Computed values

hexagonal GaInO3 (P63/mmc, hexagonal), uniaxially strained by +1.5% along [0001] by PBE0@PBE → theoretical minimum direct band gap 4.035 eV; vs experiment: unstrained GaInO3 (β-Ga2O3 type, C2/m): band gap 3.3 eV (approximate)
trigonal Ga6In2Se5S3 (P3m1, trigonal) by r2SCAN+rVV10 → theoretical minimum direct band gap 1.159 eV
hexagonal AlGaSc2O6 (P-6m2, hexagonal), (0001)-plane biaxial strain: -2.4% by r2SCAN → theoretical minimum direct band gap 4.012 eV
rhombohedral GeO2 (germanium dioxide) (R32, rhombohedral) by PBE → theoretical minimum direct band gap 3.136 eV; vs experiment: GeO2 (rutile, P42/mnm): band gap 4.6 eV (single crystal, spectroscopic ellipsometry)
Pb7Bi4Se13 (C2/m), +1% uniaxial strain along [100] by PBE → theoretical minimum direct band gap 0.492 eV; vs experiment: unstrained Pb7Bi4Se13 (monoclinic, C2/m): band gap 0.29 eV
trigonal In3P2As (P3m1, trigonal), (0001)-plane biaxial strain: -1.5% by HSE06@PBE → theoretical minimum direct band gap 1.088 eV
rhombohedral SnBi2ZnO6 (R3, rhombohedral) by HSE06@PBE → theoretical minimum direct band gap 4.603 eV
hexagonal Mo3WSe8 (P-6m2, hexagonal), +1% [1-100] uniaxial strain, lateral dimensions fixed by HSE06@PBE → theoretical minimum direct band gap 1.933 eV